BaAl₄ [I4/mmm], +1.5% (001) biaxial strain | r2SCAN | softest optical mode frequency at q = 0 (negative if unstable): 63.41 1/cm
Pb3Sn2HgSe6 [C2/m] | HSE06 | softest optical mode frequency at q = 0 (negative if unstable): -39.63 1/cm
NaAg2YCl6 [R3] | MACE-MPA-0 (machine-learned potential) | softest optical mode frequency at q = 0 (negative if unstable): 33.64 1/cm
Ti₅SnSi₂ [I4/mcm] | SevenNet-0 (machine-learned potential) | softest optical mode frequency at q = 0 (negative if unstable): 99.63 1/cm
L12 TiPd₃, -2.4% (111) biaxial strain | MEAM (force field) | softest optical mode frequency at q = 0 (negative if unstable): 133.5 1/cm
CoCu₈ [I4/mmm] | EAM (force field) | softest optical mode frequency at q = 0 (negative if unstable): 138.1 1/cm
C₁₈H₁₀F₂N₂O₄ [P1̄] | r²SCAN+D3(BJ) | softest optical mode frequency at q = 0 (negative if unstable): 61.22 1/cm
HfPd8 [I4/mmm] | PET-OMat-S (machine-learned potential) | softest optical mode frequency at q = 0 (negative if unstable): 102.0 1/cm
BaCoRh₄P₂ [Immm] | PBEsol | softest optical mode frequency at q = 0 (negative if unstable): 89.18 1/cm
YPo [P6₃/mmc] | rev-vdW-DF2 | softest optical mode frequency at q = 0 (negative if unstable): 76.01 1/cm
InAlP₂ [P4̄m2] | PBEsol | softest optical mode frequency at q = 0 (negative if unstable): 96.49 1/cm | mean clamped-ion dielectric constant: 9.543 | mean long-wavelength refractive index: 3.089; vs lab value: InAlP2 (alloy, F-43m): refractive index = 2.9251 (film, at 1735.21 nm, spectroscopic ellipsometry at 1.735 µm)
Pd₄Pt₃ [Imm2] | PET-OMat-S (machine-learned potential) | softest optical mode frequency at q = 0 (negative if unstable): 38.90 1/cm
Co₂Pt₅Ni₃Si₅ [R3m] | PET-OMat-S (machine-learned potential) | softest optical mode frequency at q = 0 (negative if unstable): 27.89 1/cm
Ca₂Rh [I4/mcm] | HSE06 | softest optical mode frequency at q = 0 (negative if unstable): 37.26 1/cm
K₂SnH₅F [I4mm] | SevenNet-0 (machine-learned potential) | softest optical mode frequency at q = 0 (negative if unstable): -202.6 1/cm
Ga2TeSe [P63mc], -1.6% biaxial strain in the (0001) plane | rev-vdW-DF2 | softest optical mode frequency at q = 0 (negative if unstable): 13.64 1/cm